AcAs2KLi2 (#164) by r2SCAN+rVV10 → calculated least direct gap with spin-orbit coupling 1.61 eV
AcF6H2Rb (#15) by r2SCAN → calculated least direct gap with spin-orbit coupling 7.55 eV
TlBC4N4 (thallium tetracyanoborate) (#88) by r2SCAN → calculated least direct gap with spin-orbit coupling 5.24 eV
SrAgScTe2Se (Cmcm) by r2SCAN+rVV10 → calculated least direct gap with spin-orbit coupling 0.85 eV
O6PbRa2Th (#148) by r2SCAN → calculated least direct gap with spin-orbit coupling 3.28 eV
RbSbSr (#62) by r2SCAN+rVV10 → calculated least direct gap with spin-orbit coupling 1.77 eV
AsI5Rb2 (#107) by r2SCAN+rVV10 → calculated least direct gap with spin-orbit coupling 2.08 eV
Au2BiCs4P (#38) by r2SCAN+rVV10 → calculated least direct gap with spin-orbit coupling 1.25 eV
K8SnSb4 (Fd-3m) by r2SCAN+rVV10 → calculated least direct gap with spin-orbit coupling 0.35 eV
AlSb2S4Cl (C2/m) by r2SCAN+rVV10 → calculated least direct gap with spin-orbit coupling 1.91 eV
SrHfN2 (I-42d) by r2SCAN → calculated least direct gap with spin-orbit coupling 2.74 eV
Mo2TeSe3 (P-6m2) by r2SCAN+rVV10 → calculated least direct gap with spin-orbit coupling 0.63 eV [measured: Mo2TeSe3 (alloy, P63/mmc): optical gap = 1.42 eV (1 layer, photoluminescence peak)]
CsF6IrRb2 (#59) by r2SCAN → calculated least direct gap with spin-orbit coupling 2.56 eV
AgInSnTe4 (I-4) by r2SCAN+rVV10 → calculated least direct gap with spin-orbit coupling 0.69 eV
BiVO4 (C2) by r2SCAN → calculated least direct gap with spin-orbit coupling 3.00 eV
BaBiF7 (Pa-3) by r2SCAN → calculated least direct gap with spin-orbit coupling 2.88 eV
AcCaCl6Rb (#163) by r2SCAN+rVV10 → calculated least direct gap with spin-orbit coupling 6.02 eV
Cs2O5Rb2Sb2 (#8) by r2SCAN+rVV10 → calculated least direct gap with spin-orbit coupling 3.14 eV
AlO8ReW (#156) by r2SCAN+rVV10 → calculated least direct gap with spin-orbit coupling 3.49 eV
AgIn5Te8 (#5) by r2SCAN+rVV10 → calculated least direct gap with spin-orbit coupling 0.38 eV [measured: AgIn5Te8 (alloy, I-42m): band gap = 0.99 eV (UV-vis absorption)]
CaPb2Se6Sn3 (#12) by r2SCAN+rVV10 → calculated least direct gap with spin-orbit coupling 0.36 eV
BiF15Zr3 (#2) by r2SCAN → calculated least direct gap with spin-orbit coupling 5.45 eV
I6K3O18Sc (#2) by r2SCAN → calculated least direct gap with spin-orbit coupling 4.03 eV
AgSbSe3Sr (#11) by r2SCAN+rVV10 → calculated least direct gap with spin-orbit coupling 0.92 eV